Simulation summary

GGA-PBEsol gives tetragonal CsLiMgTe2 (I-4m2) a static dielectric constant ε_0 of 9.4.

r²SCAN predicts that triclinic K6B2Sb2AsP (P1) has a static dielectric constant ε_0 of 9.1.

GGA-PBEsol gives tetragonal Mg2SiO4 (dimagnesium silicate) (I-42d) (pressurized to 1.5 GPa) a static dielectric constant ε_0 of 9.0. Experiment gives Mg2SiO4 (forsterite, orthorhombic, Pnma) at ambient pressure a static permittivity of 6.2.

GGA-PBEsol predicts that cubic Li3As (trilithium arsenide) (Pm-3n) (remark: doubtful) has a static dielectric constant ε_0 of 17.4.

r²SCAN gives monoclinic Mg2CdZnSe4 (Cm) ((001) plane strained biaxially by +1.6%, remaining dimensions unchanged) a static dielectric constant ε_0 of 8.5.

GGA-PBEsol gives BaCaW2O8 (I-4) a static dielectric constant ε_0 of 11.8.

r²SCAN+D4 predicts that CsK2AsO4 (I-42m) has a static dielectric constant ε_0 of 10.1.

r²SCAN+D3(BJ) predicts that scheelite-type strontium tungsten oxide ([110] axis strained uniaxially by +1.6%) has a static dielectric constant ε_0 of 8.7. In the lab, unstrained SrWO4 (I41/a) shows a static permittivity of 8.6 (powder, microwave permittivity measurement).

GGA-PBEsol gives NaN3 (I4/mcm) a static dielectric constant ε_0 of 7.8. In experiments on NaN3 (R-3m), the static permittivity is 6.4.

GGA-PBEsol predicts that tetragonal Cd3SnS4 (I-42m) has a static dielectric constant ε_0 of 12.8.

GGA-PBEsol predicts that anatase titanium(IV) oxide (I41/amd) ([100] axis strained uniaxially by -0.75%) has a static dielectric constant ε_0 of 47.8. In experiments on unstrained TiO2 (anatase, I41/amd), the static permittivity is 30.

r²SCAN+D3(BJ)-ATM gives Si2CN4 (Aea2) (+0.75% shear strain between [001] and [100]) a static dielectric constant ε_0 of 6.3.

GGA-PBEsol gives triclinic Ca2HfZrGe2O10 (P-1) (remark: doubtful: the cell's symmetry or starting geometry may have kept it from a lower structure) a static dielectric constant ε_0 of 26.7.

GGA-PBEsol predicts that NiAs-type magnesium selenide has a static dielectric constant ε_0 of 15.3.

r²SCAN predicts that monoclinic Ba2Ga4SeS3Te4 (Pm) has a static dielectric constant ε_0 of 10.8.

GGA-PBEsol predicts that Ca3NSb (P63/mmc) (remark: doubtful) has a static dielectric constant ε_0 of 26.3.